DFT results

Formula & Space group & Case & Method & Remark & Result & expt. \\
\hline
bcc Nb & - & - & DFT-r2SCAN & - & cell volume per atom 18.0 Å3/atom & volume = 17.98 Å³/atom (diffraction) \\
Mo2S3Te & P3m1 & -1% uniaxial strain along [11-20] & rVV10 & - & calculated electronic band gap 0.23 eV & - \\
PbK$_{2}$ClF$_{6}$ & Fm$\bar{3}$m & at a pressure of 0.5 GPa & PET-OMAD-S (machine-learned potential) & - & cell volume per atom 20.6 Å3/atom & - \\
ordered HgSe$_{0.5}$Te$_{0.5}$ & R3m & at a pressure of 3 GPa & Stillinger-Weber (force field) & without LO-TO splitting & top zone-centre optical mode 219 cm⁻¹ & - \\
TiCu$_{4}$Co$_{3}$ & P3m1 & - & SevenNet-0 (machine-learned potential) & without LO-TO splitting & top zone-centre optical mode 293 cm⁻¹ & - \\
Be2TaVP2 & P-6m2 & - & DFT-PBEsol & - & cell volume per atom 11.5 Å3/atom & - \\
ordered NbAs$_{0.5}$P$_{0.5}$ & Imm2 & +3% [010]/[100] shear strain & DFT-PBEsol & - & average nearest-neighbor distance 2.524 Å; shortest center-to-vertex distance in the As coordination polyhedron 2.555 Å; d$_{max}$ from As to its first coordination shell 2.621 Å & - \\
InAlS3 & Cm & -3% uniaxial strain along [010] & PBE+D3(BJ) & - & hole effective mass m$_{h}$* harmonically averaged over directions 0.585 m₀; E$_{strained}$ − E$_{unstrained}$ 5.641 meV/atom; uniaxial stress (+ tensile, − compressive) -2.974 GPa & - \\
AlZn$_{2}$V & P4/mmm & - & DFT-PBE & - & softest optical mode frequency at q = 0 (negative if unstable) 158.6 cm⁻¹ & - \\
W$_{3}$TaS$_{2}$Se$_{6}$ & Pm & +1.5% [001] uniaxial strain & PBE+D3(BJ) & - & cell length a 5.684 Å; b 3.280 Å; lattice constant c 12.70 Å; density 8.910 g/cm³; average nearest-neighbor distance 2.503 Å; shortest center-to-vertex distance in the S coordination polyhedron 2.426 Å & - \\
TaVO5 & P2/m & at 10 GPa & DFT-r2SCAN & - & d$_{max}$ from O to its first coordination shell 2.054 Å; ΔV/V$_{0}$ -7.956 % & - \\
SnN & Fm$\bar{3}$m & - & DFT-PBE & - & C$_{44}$ 58.20 GPa; ν (Hill average) 0.309; longitudinal sound speed in the polycrystalline material 5.208 km s⁻¹; polycrystalline transverse sound velocity 2.739 km s⁻¹; Debye characteristic temperature from elastic data 369.0 K & - \\
Cd$_{3}$S$_{2}$Se & P3m1 & - & DFT-PBE & - & hole effective mass m$_{h}$* harmonically averaged over directions 0.314 m₀ & - \\
NiFe & P4/mmm & lattice fixed to that of FePd & DFT-PBEsol & - & DOS within ~0.2 eV of E$_{F}$ 0.826 states/eV per atom; mean magnitude of the group velocity on the Fermi surface 4.078 10⁵ m/s; spin polarization around the Fermi energy -58.45 %; largest on-site spin moment 2.834 μB & unstrained Fe0.5Ni0.5 (alloy, Fm-3m): ordered moment = 2.6 μB (for Fe, neutron diffraction and magnetometry) \\
4H-SiC & - & initial space group P63mc & DFT-PBE & - & enthalpy of formation -0.27 eV/atom & formation enthalpy = -66.6 kJ/mol (4H) \\
ZnPbSeTe & R3m & at a pressure of 2 GPa & DFT-PBEsol & - & cell length a 4.065 Å; lattice constant c 20.42 Å; density 8.168 g/cm³; average nearest-neighbor distance 2.797 Å; mean distance d$_{avg}$ of the 6 nearest atoms from the Zn site 2.747 Å & - \\